Computed values

Ta<sub>4</sub>Mo in R-3m, (0001) slab, 4.7 Å thick layer | EAM (force field) (remark: doubtful) | E<sub>surf</sub> 2.6 J m⁻²
ZrPt<sub>3</sub>Se<sub>5</sub>Te<sub>3</sub> in P3m1, I<sub>Se</sub> (site 5 of 5), substituted fraction x = 1/15 | HISS | near-Fermi-level density of states (DOS, window half-width ≈ 0.4 eV) 0.270 states/eV per atom
Co<sub>2</sub>AlSi<sub>2</sub> in P-3m1, W<sub>Co</sub>, substituted fraction x = 1/12 | DFT (LDA) | near-Fermi-level density of states (DOS, window half-width ≈ 0.4 eV) 0.407 states/eV per atom
AlB2-type YB<sub>2</sub> in P6/mmm, (10-11) slab, 11.4 Å thick layer | DFT-r2SCAN | E<sub>vac</sub> − E<sub>F</sub> 3.2 eV
BaSrMg2Si2 in P4mm, neutral Ba vacancy, 24-atom cell, from the pure elements | PET-OMat-S (machine-learned potential) | defect formation energy 2.2 eV
La<sub>4</sub>YIn<sub>5</sub> in P4/mmm | optB88-vdW | calculated E<sub>g</sub> 0.0 eV
HfPd<sub>2</sub>Te<sub>6</sub> in P-3m1, Pt<sub>Pd</sub>, substituted fraction x = 1/8 | r²SCAN+D3(BJ)-ATM | substitution energy E<sub>sub</sub> -0.4 eV
TiAl2 in Pmmn, (100) surface, 6.2 Å film | DFT-r2SCAN | mean nearest-neighbour distance 2.720 Å | vertical distance between the film's topmost and bottommost nuclei 4.448 Å | minimum atomic pair distance r<sub>min</sub> 2.686 Å
Ti<sub>2</sub>RhN in R-3m, P<sub>N</sub>, substituted fraction x = 1/7 | DFT-r2SCAN | substitution energy E<sub>sub</sub> 3.5 eV
YRh<sub>7</sub> in Fm-3m, Cu<sub>Rh</sub> (next to 12 Rh), substituted fraction x = 1/28 | DFT-PBEsol | substitution energy E<sub>sub</sub> 0.8 eV
MnZnGa<sub>2</sub> in P4/mmm, Mg<sub>Mn</sub>, substituted fraction x = 1/8 | DFT-r2SCAN (remark: doubtful: it includes the strain energy of another functional's geometry) | substitution energy E<sub>sub</sub> 0.5 eV
BaLaF<sub>5</sub> in P4/mmm | DFT-HSE06 | volume per atom 16 Å³/atom
In3AlAs4 in Pm, Zn substituting for Al (site 1 of 2), 1 in 4 | DFT-HSE06 | calculated maximum gap around the Fermi energy 0.797 eV | calculated E<sub>LUMO</sub> − E<sub>HOMO</sub> 0.000 eV
CsO4Br in I41/amd | DFT-HSE06 | lattice parameter a 5.830 Å | c 15.01 Å [lab value: a = 5.751, c = 14.821 Å (diffraction)]
Cs<sub>3</sub>CoH<sub>6</sub> in Fm-3m | DFT-HSE06 | heat of formation -0.2 eV per atom
RbLiCdS<sub>2</sub> in I-4m2, neutral V<sub>Li</sub>, 25-atom host supercell | DFT-r2SCAN | mean outward displacement of first-shell atoms from the defect site 0.171 Å | maximum atomic displacement in the host lattice 0.177 Å
Y<sub>3</sub>Ag<sub>3</sub>Si<sub>2</sub>Ge in P-62m | DFT-r2SCAN | heat of formation -0.7 eV per atom
Ta<sub>2</sub>CrC<sub>3</sub> in P-3m1 | DFT-PBEsol | near-Fermi-level density of states (DOS, window half-width ≈ 0.4 eV) 0.478 states/eV per atom | spin polarization near the Fermi level 25.93 % | maximum site-projected spin moment 1.580 μ_B
tetradymite-type Bi<sub>2</sub>Te<sub>2</sub>Se in R-3m, C<sub>Se</sub>, substituted fraction x = 1/7 | r²SCAN+D3(BJ) | substitution energy E<sub>sub</sub> 6.2 eV
TiNbC in R3m, (11-20) slab, 4.6 Å thick layer | AM05 (remark: doubtful: it includes the strain energy of another functional's geometry) | E<sub>surf</sub> 3.3 J m⁻²
In<sub>4</sub>Al<sub>2</sub>P<sub>3</sub>As<sub>3</sub> in P3m1, neutral In<sub>P</sub> (site 1 of 3), 48-atom host supercell | PBEsol+D3(BJ) | calculated E<sub>LUMO</sub> − E<sub>HOMO</sub> 0.000 eV
SrIr<sub>2</sub>In<sub>2</sub> in P4/nmm, (100) slab, 9.0 Å thick layer | DFT-r2SCAN | mean nearest-neighbour distance 2.682 Å | vertical distance between the film's topmost and bottommost nuclei 7.939 Å | minimum atomic pair distance r<sub>min</sub> 2.524 Å
RbGeSbBr<sub>6</sub> in P312, (11-20) slab, 7.2 Å thick layer | DFT-PBEsol | electron affinity (EA) 3.6 eV
C15 TaCo2 in Fd-3m | PBEsol+DMFT | max. long-lived d moment (PM state) 0.263 μ_B | largest equal-time local magnetic moment of any d shell 1.499 μ_B